Calculated properties

chalcopyrite ZnGeAs₂, zinc-site silicon (Si_Zn), 1/16 substitution by DFT-r2SCAN → unit cell dimension a 5.684 angstrom, c-axis lattice parameter 11.26 angstrom, ⟨dNN⟩ (dopant site, 4-fold coordination) 2.412 angstrom, relative change in volume per atom 0.980 %
FePTe (P21/c) by DFT-r2SCAN → unit cell dimension a 6.047 angstrom, unit-cell parameter b 5.939 angstrom, c-axis lattice parameter 6.031 angstrom, ρ_calc 7.160 g/cm3, mean nearest-neighbor separation 2.329 angstrom, conventional unit cell angle β 113.3 degrees
β-Li₃TaO₄ (#15), lithium-site nickel (Ni_Li) (site 1 of 3), 1/12 substitution by DFT-HSE06 → unit cell dimension a 8.366 angstrom, unit-cell parameter b 8.836 angstrom, c-axis lattice parameter 9.184 angstrom, ⟨dNN⟩ (dopant site, 4-fold coordination) 2.113 angstrom, relative change in volume per atom 1.230 %
La₈As₅P (#82), arsenic-site antimony (Sb_As) (site 2 of 2), Sb doping level: 20% by DFT-r2SCAN → unit cell dimension a 9.255 angstrom, c-axis lattice parameter 9.334 angstrom, ⟨dNN⟩ (dopant site, 8-fold coordination) 3.315 angstrom, relative change in volume per atom 2.946 %
Pd₆SiSb₂ (#157) by DFT-r2SCAN → unit cell dimension a 6.939 angstrom, c-axis lattice parameter 3.550 angstrom
Ti3S4Se2 (P3m1), Te substituting for Se (site 2 of 2), 1 in 8 by r²SCAN+D3(BJ) → unit cell dimension a 3.450 angstrom, c-axis lattice parameter 17.66 angstrom, ⟨dNN⟩ (dopant site, 3-fold coordination) 2.764 angstrom, relative change in volume per atom 1.292 %
SrMgGe (#62), germanium-site antimony (Sb_Ge), 1/8 substitution by DFT-r2SCAN → unit cell dimension a 7.819 angstrom, unit-cell parameter b 4.609 angstrom, c-axis lattice parameter 8.784 angstrom, ⟨dNN⟩ (dopant site, 9-fold coordination) 3.232 angstrom, relative change in volume per atom 2.354 %
AuCu₃ (#47), gold-site lithium (Li_Au), 1/8 substitution by DFT-r2SCAN → unit cell dimension a 2.689 angstrom, unit-cell parameter b 3.561 angstrom, c-axis lattice parameter 5.395 angstrom, ⟨dNN⟩ (dopant site, 12-fold coordination) 2.651 angstrom, relative change in volume per atom -1.151 %
Ga₃AlP₄ (#20), gallium-site zinc (Zn_Ga) (site 1 of 2), 1/12 substitution by DFT-r2SCAN → unit cell dimension a 10.91 angstrom, unit-cell parameter b 10.91 angstrom, c-axis lattice parameter 5.454 angstrom, ⟨dNN⟩ (dopant site, 4-fold coordination) 2.355 angstrom, relative change in volume per atom -0.216 %
CoNiSi (#62) by DFT-r2SCAN → unit cell dimension a 4.921 angstrom, unit-cell parameter b 3.651 angstrom, c-axis lattice parameter 6.989 angstrom, ρ_calc 7.707 g/cm3, mean nearest-neighbor separation 2.284 angstrom, smallest interatomic separation 2.280 angstrom [measured: a = 4.964 Å (powder, Guinier X-ray diffraction, on the paper's own axes)]
Heusler UNi₂In by DFT-PBEsol → unit cell dimension a 6.380 angstrom, ρ_calc 12.03 g/cm3, mean nearest-neighbor separation 2.763 angstrom, smallest interatomic separation 2.763 angstrom
C15 TaV₂, tantalum-site sodium (Na_Ta), 1/8 substitution by DFT-r2SCAN → unit cell dimension a 7.163 angstrom, ⟨dNN⟩ (dopant site, 16-fold coordination) 3.098 angstrom, relative change in volume per atom 2.337 %
Tl2MnSnBr6 (R-3) by DFT-PBEsol → unit cell dimension a 7.756 angstrom, c-axis lattice parameter 18.33 angstrom, ρ_calc 5.538 g/cm3, mean nearest-neighbor separation 2.795 angstrom, mean bond length at the Tl site for 6-fold coordination 3.323 angstrom
Ca₂Pd₆Si (#166), silicon-site tin (Sn_Si), 1/4 substitution by DFT-r2SCAN → unit cell dimension a 5.783 angstrom, c-axis lattice parameter 16.71 angstrom, ⟨dNN⟩ (dopant site, 6-fold coordination) 2.549 angstrom, relative change in volume per atom 2.598 %
MoNiCu₂ (#99), nickel-site platinum (Pt_Ni), 1/8 substitution by DFT-r2SCAN → unit cell dimension a 2.606 angstrom, c-axis lattice parameter 7.294 angstrom, ⟨dNN⟩ (dopant site, 12-fold coordination) 2.625 angstrom, relative change in volume per atom 1.435 %
anti-CdI2-type Ti₂O by DFT-r2SCAN → unit cell dimension a 2.956 angstrom, c-axis lattice parameter 4.824 angstrom [measured: a = 2.96 Å (anti-CdI2 type, 298 K)]
Ta₂Si (#140), tantalum-site erbium (Er_Ta), 1/16 substitution by DFT-PBEsol → unit cell dimension a 6.167 angstrom, c-axis lattice parameter 5.064 angstrom, ⟨dNN⟩ (dopant site, 15-fold coordination) 3.043 angstrom, relative change in volume per atom 1.464 %
full-Heusler Co₂MnGa, cobalt-site nickel (Ni_Co), 1/16 substitution by DFT-r2SCAN → unit cell dimension a 5.684 angstrom, ⟨dNN⟩ (dopant site, 8-fold coordination) 2.478 angstrom, relative change in volume per atom 0.325 %
Hf₂Zr₂NbS₁₀ (#164) by r²SCAN+D3(BJ) → unit cell dimension a 3.598 angstrom, c-axis lattice parameter 29.27 angstrom
Ca₂MnBiO₆ (#12) by DFT-r2SCAN (remark: not the ground state) → unit cell dimension a 9.529 angstrom, unit-cell parameter b 5.586 angstrom, c-axis lattice parameter 5.613 angstrom, ρ_calc 5.903 g/cm3, mean nearest-neighbor separation 2.028 angstrom, conventional unit cell angle β 124.0 degrees
Cu₂HgGeS₃Te (#8) by DFT-HSE06 → unit cell dimension a 8.093 angstrom, unit-cell parameter b 8.007 angstrom, c-axis lattice parameter 6.736 angstrom, ρ_calc 5.842 g/cm3, mean nearest-neighbor separation 2.350 angstrom, conventional unit cell angle β 125.6 degrees
MoIr5Al4 (P4/mmm) by DFT-r2SCAN → unit cell dimension a 2.916 angstrom, c-axis lattice parameter 16.08 angstrom, ρ_calc 14.15 g/cm3, mean nearest-neighbor separation 2.589 angstrom, smallest interatomic separation 2.562 angstrom
Zn₂Ga₃Al₆ (#166) by DFT-r2SCAN → unit cell dimension a 2.878 angstrom, c-axis lattice parameter 73.63 angstrom
In₅Ga₂P₇ (#160) by DFT-r2SCAN → unit cell dimension a 4.084 angstrom, c-axis lattice parameter 70.29 angstrom